DFT results

Task: estimate the GGA-PBEsol result for BaVO₂ [R3̄m, No. 166] (remark: not the ground state).
Answer: E_f -2.02 eV per atom

Task: estimate the r²SCAN result for CaPbTeBr2 [P2/m] (remark: doubtful: it includes the strain energy of another functional's geometry).
Answer: E_f -1.56 eV per atom

Q: What does r²SCAN give for Hg₂CuSbS₄ [I4̄2m, No. 121]?
A: The E_f is -0.18 eV per atom.

Q: What does SCAN give for Mo2W3N5 [P-6m2]?
A: The E_f is -0.23 eV per atom.

Task: estimate the PET-OMat-S (machine-learned potential) result for RbCu3S2 [C2/m].
Answer: E_f -0.46 eV per atom

Q: What does r2SCAN+rVV10 give for Pb₄Ta₂O₉ [P6₃/m, No. 176]?
A: The E_f is -2.11 eV per atom.

Q: What does vdW-DF2 give for permingeatite (Cu₃SbSe₄)?
A: The E_f is -0.22 eV per atom.
Experiment gives Cu3SbSe4 (I-42m) a formation enthalpy of -0.231 eV per atom (at 298 K, by electromotive force measurements).

Q: What does AM05 give for Mg2Cu [P63/mmc]?
A: The E_f is 0.00 eV per atom.
In the lab, Mg2Cu (Fddd) shows a formation enthalpy of -26.4 kJ/mol (powder, solution calorimetry in liquid tin).

Q: What does r²SCAN give for CdSnSTe [Cm, No. 8]?
A: The E_f is -0.40 eV per atom.

Task: estimate the BLYP result for Sb₂O₂S [Pnnm, No. 58] (remark: doubtful: it includes the strain energy of another functional's geometry).
Answer: E_f -0.77 eV per atom

Q: What does HSE give for CdAl₄As₄Te [R3m, No. 160] (remark: doubtful: it includes the strain energy of another functional's geometry)?
A: The E_f is -0.56 eV per atom.

Task: estimate the LDA result for Ti₃Ir₂NiGa₃ [P6̄2m, No. 189] (remark: doubtful: it includes the strain energy of another functional's geometry).
Answer: E_f -0.77 eV per atom